{"formula": "BeSO4", "sg": "Cc", "xc": "HSE06 hybrid DFT", "calculated band gap [eV]": 8.81}
{"formula": "Li5MgZnN3", "sg": "R3m", "xc": "HSE06 hybrid DFT", "calculated band gap [eV]": 2.44}
{"formula": "CaLaW4Si4C2", "sg": "P4/mmm, No. 123", "xc": "r2SCAN meta-GGA", "calculated band gap [eV]": 0.00}
{"formula": "(SeOCl2)(BrCl)2", "sg": "P1, No. 1", "xc": "HSE06 hybrid DFT", "calculated band gap [eV]": 3.33}
{"formula": "kesterite Cu2CdGeS4", "sg": "I-4", "xc": "HSE06 hybrid DFT", "calculated band gap [eV]": 1.64, "observed": "Cu2CdGeS4 (orthorhombic wurtzite-like, Pmn21): band gap = 2.05 eV (quoted from earlier experiment)"}
{"formula": "Cs2TlRhF6", "sg": "Fm-3m, No. 225", "xc": "r2SCAN meta-GGA", "calculated band gap [eV]": 2.53}
{"formula": "RbBe4As3", "sg": "P4/mmm, No. 123", "xc": "HSE06 hybrid DFT", "calculated band gap [eV]": 1.05}
{"formula": "beryllium molybdate (BeMoO4)", "sg": "P63mc, No. 186", "xc": "HSE06 hybrid DFT", "calculated band gap [eV]": 5.47}